Experiment gives FeSi2 (Cmce) a work function of 4.7 eV (film, ultraviolet photoelectron spectroscopy). When the fluorite-type FeSi$_2$ (110) surface (d$_{slab}$ = 7.6 Å) is calculated with WC, the workfunction is 4.8 eV. When the (100) surface of In2TeMoO8 (space group Cmmm) (10.1 Å film) is calculated with r²SCAN (remark: doubtful), the workfunction is 6.8 eV.